Simulation summary

Task: estimate the HSE12s result for cubic diamond (C) (uniaxial strain ∥ [111]: +2.4%, transverse dimensions constant).
Answer: calculated direct band gap 6.595 eV
Experiment gives unstrained C (diamond, Fd-3m) a smallest direct gap of 7.3 eV.

Task: estimate the r2SCAN result for RuPd (space group P4/nmm).
Answer: ρ_calc 12.11 g/cm³, average nearest-neighbor distance 2.638 Å, unit cell dimension a 2.708 Å, c-axis lattice parameter 7.758 Å and average of the 12 shortest interatomic distances from the Pd site 2.762 Å

Task: estimate the MACE-MPA-0 (machine-learned potential) result for Cu2STe (space group P-4m2) (+2.4% biaxial strain in the (100) plane).
Answer: volume 21.6 A^3/atom

Task: estimate the PBEsol result for monoclinic SrZrPb2O7 (space group C2, #5).
Answer: volume 13.9 A^3/atom

Q: What does r2SCAN give for triclinic Na2InAsIBr5 (space group P1, #1)?
A: The volume is 32.9 A^3/atom.

Task: estimate the r2SCAN-L result for monoclinic LaGa2Cu3O6 (space group C2/m, #12) (remark: doubtful: it includes the strain energy of another functional's geometry).
Answer: E_f -1.72 eV per atom

Q: What does r2SCAN give for Ta3VSn4 (space group Amm2)?
A: The ρ_calc is 10.23 g/cm³, the average nearest-neighbor distance is 2.811 Å, the unit cell dimension a is 4.797 Å, the unit-cell parameter b is 4.799 Å, the c-axis lattice parameter is 15.07 Å and the mean nearest-neighbour (NN) distance of vanadium for a coordination number of 13 is 3.014 Å.

Task: estimate the HSE06+BSE result for monoclinic LiK2Rb2F5 (space group C2/m, #12).
Answer: E_b (lowest direct exciton) 1.362 eV, optical gap (lowest bright exciton) 6.399 eV and refractive index at 589 nm including excitonic effects 1.483

Task: estimate the SevenNet-0 (machine-learned potential) result for hexagonal TaMoPt6 (space group P-6m2, #187).
Answer: second-order elastic constant C44 46.01 GPa, Poisson's ratio (Voigt–Reuss–Hill average) 0.410, longitudinal sound velocity v_l (polycrystalline) 3.982 km/s, transverse sound velocity v_t of the polycrystalline aggregate 1.552 km/s and θ_D from elastic constants 208.6 K

Task: estimate the mBJ result for tetragonal Ba2HfSe4 (space group I4/mmm, #139).
Answer: effective mass of electrons 0.28 m_0

Task: estimate the EAM (force field) result for monoclinic CuAl3 (space group P2/c, #13).
Answer: volume 15.5 A^3/atom

Task: estimate the PBEsol result for hexagonal RhSn (space group P6_3/mmc, #194).
Answer: volume 18.8 A^3/atom
When RhSn (P213) is measured, the volume is 16.92 Å³/atom (diffraction).